At the DFT-PBEsol level, Sc3In2N5 in I4/mmm (-3% biaxial strain in the (001) plane) shows a length of lattice vector a of 3.117 Å, a length of lattice vector c of 23.34 Å, a theoretical density of 6.363 g cm⁻³, an average nearest-neighbour interatomic distance of 2.204 Å, a shortest Sc nearest-neighbour distance of 2.204 Å and a longest Sc bond length in the first coordination shell of 2.351 Å.

Experiment gives GeSe (Fm-3m) a = 5.73 Å (high-temperature cubic B1). Experiment gives GeSe (orthorhombic, Pnma) a density of 5.52 g/cm³. According to rev-vdW-DF2, rock-salt GeSe in Fm-3m has a length of lattice vector a of 5.639 Å, a theoretical density of 5.616 g cm⁻³, an average nearest-neighbour interatomic distance of 2.819 Å, a shortest Se nearest-neighbour distance of 2.819 Å and a longest Se bond length in the first coordination shell of 2.819 Å.

According to DFT-PBEsol, Ti2VWMn4 in R-3m has a length of lattice vector a of 4.126 Å, a length of lattice vector c of 20.19 Å, a theoretical density of 9.209 g cm⁻³ and an average nearest-neighbour interatomic distance of 2.493 Å.

As measured, unstrained HgGa2S4 (chalcopyrite type, I-4) has a density of 5.002 g/cm³ (X-ray density). As measured, unstrained HgGa2S4 (tetragonal, I-4) has a = 5.507, c = 10.23 Å. According to DFT-PBEsol, defect chalcopyrite HgGa2S4 in I-4 (+1.5% biaxial strain in the (001) plane) has a length of lattice vector a of 5.594 Å, a length of lattice vector c of 10.06 Å, a theoretical density of 4.943 g cm⁻³, an average nearest-neighbour interatomic distance of 2.325 Å, a shortest Ga nearest-neighbour distance of 2.287 Å and a longest Ga bond length in the first coordination shell of 2.289 Å.

At the DFT-PBEsol level, ordered ZnS0.6Te0.4 in C2, No. 5 (ε_[010] = +1%, uniaxial) shows a length of lattice vector a of 12.53 Å, a lattice parameter b of 5.692 Å, a length of lattice vector c of 8.866 Å, a theoretical density of 5.029 g cm⁻³, an average nearest-neighbour interatomic distance of 2.388 Å and a shortest S nearest-neighbour distance of 2.335 Å.

According to DFT-PBE, Sn8AuPd in C222, No. 21 has a length of lattice vector a of 6.577 Å, a lattice parameter b of 11.69 Å, a length of lattice vector c of 6.614 Å, a theoretical density of 8.180 g cm⁻³, an average nearest-neighbour interatomic distance of 2.837 Å and a shortest Sn nearest-neighbour distance of 2.825 Å.

According to DFT-PBE, ordered Ga0.5Al0.5N in P3m1, No. 156 (external pressure of 0.5 GPa) has a length of lattice vector a of 3.169 Å, a length of lattice vector c of 5.138 Å, a theoretical density of 4.636 g cm⁻³ and an average nearest-neighbour interatomic distance of 1.920 Å.

At the DFT-PBEsol level, GaBP2 in P-4m2, No. 115 ((001) in-plane biaxial strain of -1%) shows a length of lattice vector a of 3.438 Å, a length of lattice vector c of 5.165 Å, a theoretical density of 3.876 g cm⁻³, an average nearest-neighbour interatomic distance of 2.093 Å, a shortest B nearest-neighbour distance of 2.028 Å and a longest B bond length in the first coordination shell of 2.028 Å.

According to DFT-PBEsol, ScInGa2O6 in R3 (+0.75% biaxial strain in the (0001) plane) has a length of lattice vector a of 5.260 Å, a length of lattice vector c of 13.69 Å, a theoretical density of 6.002 g cm⁻³, an average nearest-neighbour interatomic distance of 1.977 Å, a shortest O nearest-neighbour distance of 1.945 Å and a longest O bond length in the first coordination shell of 2.255 Å.

At the DFT-PBE level, Co3Fe5 in Im-3m, No. 229 shows a length of lattice vector a of 5.705 Å, a theoretical density of 8.156 g cm⁻³ and an average nearest-neighbour interatomic distance of 2.470 Å.

According to DFT-PBE, VMnN2 in R-3m, No. 166 (ε_[11-20] = -3%, uniaxial) has a length of lattice vector a of 2.889 Å, a length of lattice vector c of 14.57 Å, a theoretical density of 6.461 g cm⁻³, an average nearest-neighbour interatomic distance of 2.036 Å, a shortest V nearest-neighbour distance of 2.049 Å and a longest V bond length in the first coordination shell of 2.076 Å.

At the rev-vdW-DF2 level, PtSn4S2Se8 in P3m1, No. 156 shows a length of lattice vector a of 3.809 Å, a length of lattice vector c of 29.06 Å, a theoretical density of 6.211 g cm⁻³ and an average nearest-neighbour interatomic distance of 2.670 Å.

According to DFT-PBEsol, SnHfO3 in Pm-3m (at 3 GPa) has a length of lattice vector a of 4.073 Å, a theoretical density of 8.486 g cm⁻³ and an average nearest-neighbour interatomic distance of 2.205 Å.

According to PBE+D3(BJ), ordered In0.5Ga0.5S0.25Se0.75 in P3m1, No. 156 has a length of lattice vector a of 3.847 Å, a length of lattice vector c of 16.29 Å, a theoretical density of 5.073 g cm⁻³, an average nearest-neighbour interatomic distance of 2.541 Å, a shortest S nearest-neighbour distance of 2.424 Å and a longest S bond length in the first coordination shell of 2.424 Å.

At the DFT-PBE level, iron(III) tantalate (FeTaO4) in P2_1/c, No. 14 (ε_[100] = -1.2%, uniaxial) shows a length of lattice vector a of 5.553 Å, a lattice parameter b of 4.775 Å, a length of lattice vector c of 5.616 Å, a theoretical density of 7.343 g cm⁻³, an average nearest-neighbour interatomic distance of 1.993 Å and a shortest Fe nearest-neighbour distance of 2.024 Å.

At the DFT-PBEsol level, MoTiN in I-4m2, No. 119 shows a length of lattice vector a of 4.204 Å, a length of lattice vector c of 7.950 Å, a theoretical density of 7.462 g cm⁻³, an average nearest-neighbour interatomic distance of 2.062 Å, a shortest Mo nearest-neighbour distance of 2.056 Å and a longest Mo bond length in the first coordination shell of 2.103 Å.

According to DFT-PBEsol, PtCoFe6 in P4/mmm, No. 123 has a length of lattice vector a of 4.045 Å, a length of lattice vector c of 5.758 Å, a theoretical density of 10.38 g cm⁻³, an average nearest-neighbour interatomic distance of 2.461 Å, a shortest Pt nearest-neighbour distance of 2.528 Å and a longest Pt bond length in the first coordination shell of 2.528 Å.

According to DFT-PBEsol, ordered BaZr0.5Ti0.5O3 in Amm2, No. 38 ((001) in-plane biaxial strain of +3%) has a length of lattice vector a of 8.330 Å, a lattice parameter b of 6.026 Å, a length of lattice vector c of 5.778 Å, a theoretical density of 5.837 g cm⁻³, an average nearest-neighbour interatomic distance of 2.136 Å and a shortest O nearest-neighbour distance of 1.843 Å.

At the DFT (LDA) level, ordered In0.2Ga0.4Al0.4P in Imm2, No. 44 shows a length of lattice vector a of 3.887 Å, a lattice parameter b of 3.891 Å, a length of lattice vector c of 27.53 Å, a theoretical density of 3.694 g cm⁻³, an average nearest-neighbour interatomic distance of 2.367 Å and a shortest Al nearest-neighbour distance of 2.351 Å.

Experimentally, unstrained LiNbO3 (R3c) has a = 5.138, c = 13.848 Å (diffraction) and a density of 4.63 g/cm³ (single crystal). At the DFT-PBE level, trigonal LN (ε_[11-20] = +2.4%, uniaxial) shows a length of lattice vector a of 5.198 Å, a length of lattice vector c of 13.95 Å, a theoretical density of 4.446 g cm⁻³, an average nearest-neighbour interatomic distance of 1.924 Å, a shortest Nb nearest-neighbour distance of 1.872 Å and a longest Nb bond length in the first coordination shell of 1.911 Å.

At the DFT-PBE level, TiZr2SiO8 in I-4m2, No. 119 ((001) in-plane biaxial strain of -2%) shows a length of lattice vector a of 6.634 Å, a length of lattice vector c of 6.318 Å, a theoretical density of 4.615 g cm⁻³, an average nearest-neighbour interatomic distance of 1.784 Å, a shortest O nearest-neighbour distance of 1.645 Å and a longest O bond length in the first coordination shell of 1.795 Å.

In the lab, unstrained HfSe2 (P-3m1) shows a = 3.75, c = 6.16 Å (X-ray diffraction) and a density of 7.46 g/cm³. At the PBE+D3(BJ) level, 1T-hafnium diselenide ((0001) in-plane biaxial strain of -4.5%) shows a length of lattice vector a of 3.549 Å, a length of lattice vector c of 6.178 Å, a theoretical density of 8.292 g cm⁻³, an average nearest-neighbour interatomic distance of 2.639 Å, a shortest Hf nearest-neighbour distance of 2.639 Å and a longest Hf bond length in the first coordination shell of 2.639 Å.

At the DFT (LDA) level, Ni4Al2BiSb in Pm (+1% uniaxial strain along [001]) shows a length of lattice vector a of 5.198 Å, a lattice parameter b of 3.835 Å, a length of lattice vector c of 5.814 Å, a theoretical density of 8.876 g cm⁻³, an average nearest-neighbour interatomic distance of 2.451 Å and a shortest Ni nearest-neighbour distance of 2.383 Å.

According to DFT-PBE, a nanosheet of stannous oxide (SnO) has a length of lattice vector a of 3.857 Å, an average nearest-neighbour interatomic distance of 2.256 Å and a distance between the outermost atomic planes of 2.342 Å.